KCrUO6 (P21/c): calculated and measured properties

Volume
- calculated, r²SCAN+U: 15.6 Å³/atom
- experiment: 15.29 Å³/atom (293 K, diffraction)